First-principles data

crystal  method  calculated bandgap [eV]  measured
β-InSe  optB88-vdW  0.18  band gap = 1.34 eV (12 K, photoluminescence)